Q: What does TPSS give for FeCoB₂ (Pmn2₁, no. 31)?
A: The D(E) averaged from about 0.4 eV below to about 0.4 eV above E_F is 0.624 states/eV per atom and the largest atomic spin magnetic moment is 1.325 μ_B.

Task: estimate the rev-vdW-DF2 result for IrPt (P6̄m2, no. 187) ((1,1) superlattice).
Answer: D(E) averaged from about 0.4 eV below to about 0.4 eV above E_F 1.567 states/eV per atom

Q: What does PBE+rVV10L give for ordered Nb₀.₅Ta₀.₅S₀.₇₅Te₀.₇₅Se₀.₅ (P3m1, no. 156)?
A: The D(E) averaged from about 0.4 eV below to about 0.4 eV above E_F is 0.763 states/eV per atom.

Task: estimate the LDA result for B₄N₂AsP (R3m, no. 160) ((1,1) superlattice).
Answer: D(E) averaged from about 0.4 eV below to about 0.4 eV above E_F 0.052 states/eV per atom

Q: What does PBE give for ordered Ta₀.₅Nb₀.₅MoAs₂ (P1̄, no. 2) ((2,2) superlattice)?
A: The D(E) averaged from about 0.4 eV below to about 0.4 eV above E_F is 0.561 states/eV per atom.

Q: What does r2SCAN+rVV10 give for ordered NiSe₀.₅S₀.₅ (P3̄m1, no. 164) ((2,2) superlattice)?
A: The D(E) averaged from about 0.4 eV below to about 0.4 eV above E_F is 0.717 states/eV per atom.

Task: estimate the PBEsol result for CrMoNi₆ (Pmm2, no. 25) ((1,1) superlattice).
Answer: D(E) averaged from about 0.4 eV below to about 0.4 eV above E_F 1.081 states/eV per atom, spin polarisation near the Fermi level 21.57 % and largest atomic spin magnetic moment 1.575 μ_B

Task: estimate the LDA result for PtNiSiGe (Pm, no. 6) ((1,1) superlattice).
Answer: D(E) averaged from about 0.4 eV below to about 0.4 eV above E_F 0.290 states/eV per atom

Task: estimate the PBE result for Mo6AlIr (P-4m2) (2 + 2 superlattice).
Answer: D(E) averaged from about 0.4 eV below to about 0.4 eV above E_F 0.847 states/eV per atom

Q: What does PBE give for PdPtGeSi (Pm, no. 6) ((1,1) superlattice)?
A: The D(E) averaged from about 0.4 eV below to about 0.4 eV above E_F is 0.281 states/eV per atom.

Task: estimate the r²SCAN result for CoNiSi2Ge2 (P4mm) (1 + 1 superlattice).
Answer: D(E) averaged from about 0.4 eV below to about 0.4 eV above E_F 0.225 states/eV per atom

Q: What does MS2 give for ZrWSn₂S₈ (C2/m, no. 12)?
A: The D(E) averaged from about 0.4 eV below to about 0.4 eV above E_F is 0.374 states/eV per atom.

Task: estimate the PBEsol result for Ti2Cr2CN3 (Cmm2) (2 + 2 superlattice).
Answer: D(E) averaged from about 0.4 eV below to about 0.4 eV above E_F 0.518 states/eV per atom, spin polarisation near the Fermi level 23.00 % and largest atomic spin magnetic moment 2.049 μ_B

Q: What does PBE give for ordered Hf₀.₅Zr₀.₅WN₂ (P3̄m1, no. 164) ((1,1) superlattice)?
A: The D(E) averaged from about 0.4 eV below to about 0.4 eV above E_F is 0.316 states/eV per atom.

Task: estimate the PW91 result for AlB2-type tantalum diboride (P6/mmm, no. 191).
Answer: D(E) averaged from about 0.4 eV below to about 0.4 eV above E_F 0.328 states/eV per atom

Task: estimate the LDA result for Pd2SnPtTe4 (P-1) (2 + 2 superlattice).
Answer: D(E) averaged from about 0.4 eV below to about 0.4 eV above E_F 0.485 states/eV per atom

Task: estimate the LDA result for ordered LuAuSn₀.₅Ge₀.₅ (P3m1, no. 156) ((1,1) superlattice).
Answer: D(E) averaged from about 0.4 eV below to about 0.4 eV above E_F 0.171 states/eV per atom

Task: estimate the LDA (VWN) result for ZrSnSe₄ (C2/m, no. 12).
Answer: D(E) averaged from about 0.4 eV below to about 0.4 eV above E_F 0.267 states/eV per atom

Task: estimate the LDA result for FeNiB₂ (Amm2, no. 38).
Answer: D(E) averaged from about 0.4 eV below to about 0.4 eV above E_F 0.515 states/eV per atom, spin polarisation near the Fermi level -4.95 % and largest atomic spin magnetic moment 0.458 μ_B

Q: What does PBE give for PdPtCd₄Zn₂ (Pmm2, no. 25) ((1,1) superlattice)?
A: The D(E) averaged from about 0.4 eV below to about 0.4 eV above E_F is 0.338 states/eV per atom.

Task: estimate the LDA result for manganese monophosphide (MnP) (Pnma, no. 62).
Answer: D(E) averaged from about 0.4 eV below to about 0.4 eV above E_F 0.796 states/eV per atom, spin polarisation near the Fermi level -10.06 % and largest atomic spin magnetic moment 1.175 μ_B
As measured, MnP (Pnma) has an ordered moment of 1.3 μB (for Mn).

Q: What does r2SCAN+rVV10 give for LaYNi₂C₄ (Pmm2, no. 25) ((1,1) superlattice)?
A: The D(E) averaged from about 0.4 eV below to about 0.4 eV above E_F is 0.340 states/eV per atom.

Q: What does PBEsol give for Fe₂CoPt (Pmmm, no. 47)?
A: The D(E) averaged from about 0.4 eV below to about 0.4 eV above E_F is 1.080 states/eV per atom, the spin polarisation near the Fermi level is -39.04 % and the largest atomic spin magnetic moment is 2.659 μ_B.

Task: estimate the SCAN result for ScTaRu₂ (Fm3̄m, no. 225).
Answer: D(E) averaged from about 0.4 eV below to about 0.4 eV above E_F 0.183 states/eV per atom

Q: What does PBE+D3(BJ) give for NbWS2Te2 (P3m1) (remark: doubtful)?
A: The D(E) averaged from about 0.4 eV below to about 0.4 eV above E_F is 0.463 states/eV per atom.

Q: What does LDA give for BeFeCoSi (F4̄3m, no. 216) (remark: doubtful)?
A: The D(E) averaged from about 0.4 eV below to about 0.4 eV above E_F is 0.559 states/eV per atom.

Q: What does PBE give for Ti₂CuRuNi₂Al₂ (P4mm, no. 99) ((1,1) superlattice)?
A: The D(E) averaged from about 0.4 eV below to about 0.4 eV above E_F is 0.631 states/eV per atom, the spin polarisation near the Fermi level is 7.85 % and the largest atomic spin magnetic moment is 0.288 μ_B.

Task: estimate the WC result for Nb₂CO (R3̄m, no. 166).
Answer: D(E) averaged from about 0.4 eV below to about 0.4 eV above E_F 0.345 states/eV per atom

Task: estimate the PBE result for ordered Sr₀.₅Ca₀.₅ (Pmmm, no. 47) ((3,3) superlattice).
Answer: D(E) averaged from about 0.4 eV below to about 0.4 eV above E_F 1.208 states/eV per atom

Q: What does r²SCAN give for TiGaAl₂Sb₂As₂ (Pmm2, no. 25) ((4,4) superlattice) (remark: doubtful)?
A: The D(E) averaged from about 0.4 eV below to about 0.4 eV above E_F is 0.273 states/eV per atom and the spin polarisation near the Fermi level is 92.63 %.

Task: estimate the PBE result for ordered Hf₀.₅Zr₀.₅ (P6̄m2, no. 187) ((1,1) superlattice).
Answer: D(E) averaged from about 0.4 eV below to about 0.4 eV above E_F 1.008 states/eV per atom, directionally averaged bare plasma frequency 3.789 eV, bare in-plane plasma frequency ω_p,ab 3.853 eV, Drude plasma energy ħω_p along the c axis 3.656 eV, ρ × λ (directional average) 15.31 10⁻¹⁶ Ω m² and basal-plane resistivity scaling figure of merit (ρ_0λ) 16.01 10⁻¹⁶ Ω m²

Task: estimate the PBE result for InAlPBi (P3m1, no. 156).
Answer: D(E) averaged from about 0.4 eV below to about 0.4 eV above E_F 0.259 states/eV per atom